{"compound": "C26H12S8", "space_group": "P-1, no. 2", "method": "DD-r2SCANH", "theoretical bandgap energy [eV]": 2.75}
{"compound": "MoAg2", "space_group": "Cmcm", "method": "DFT (PBEsol)", "theoretical bandgap energy [eV]": 0.00}
{"compound": "Nb", "space_group": "Im-3m", "method": "HISS", "theoretical bandgap energy [eV]": 0.00, "experiment": "band gap 0 eV (a metal, no gap)"}
{"compound": "InAl3BAs5", "space_group": "R3m", "system": "+1.5% shear strain between [11-20] and [1-100]", "method": "AM05", "theoretical bandgap energy [eV]": 0.00}
{"compound": "IrOBr", "space_group": "Pmmn, no. 59", "method": "DFT (PBEsol)", "theoretical bandgap energy [eV]": 0.00}
{"compound": "Gd2CN2O2", "space_group": "P-3m1", "system": "on the lattice of Ho2CN2O2", "method": "HSE06 hybrid DFT", "theoretical bandgap energy [eV]": 5.03}
{"compound": "InPtZr", "space_group": "P-62m, no. 189", "method": "DFT (PBEsol)", "theoretical bandgap energy [eV]": 0.00}
{"compound": "Cu3Au-type InNi3", "system": "+4.5% shear, axes [001] and [110]", "method": "HSE06 hybrid DFT", "theoretical bandgap energy [eV]": 0.00, "experiment": "unstrained InNi3 (P63/mmc): band gap 0 eV (a metal, no gap)"}
{"compound": "β-BeO", "system": "uniaxial strain ∥ [100]: -3%", "method": "r2SCAN-L", "theoretical bandgap energy [eV]": 7.74, "experiment": "unstrained BeO (wurtzite, P63mc): band gap 10.6 eV"}
{"compound": "Pb2BO3Br", "space_group": "P321, no. 150", "method": "DFT (PBEsol)", "theoretical bandgap energy [eV]": 3.25, "experiment": "band gap 3.33 eV (UV absorption edge)"}
{"compound": "AsS2", "space_group": "P-3m1", "method": "HSE06+D3(BJ)", "theoretical bandgap energy [eV]": 0.00}
{"compound": "In5AlP3Sb3", "space_group": "Amm2", "system": "+2.4% uniaxial strain along [010]", "method": "DFT-LDA", "theoretical bandgap energy [eV]": 0.00}